Computed values

We ran HSE06 hybrid DFT on CuAu-ordered In₀.₅Ga₀.₅P and found that its theoretical electronic band gap is 1.8 eV. As measured, In0.5Ga0.5P (alloy, F-43m) has a band gap of 1.9 eV (295 K). We ran r2SCAN+rVV10 on SeSBr₂ [Cc, No. 9] and found that its ρ is 3.83 g/cm³, its decomposition energy ΔE_d (compound minus competing phases) is 41 meV per atom and its atomization energy per atom is 2.24 eV/atom.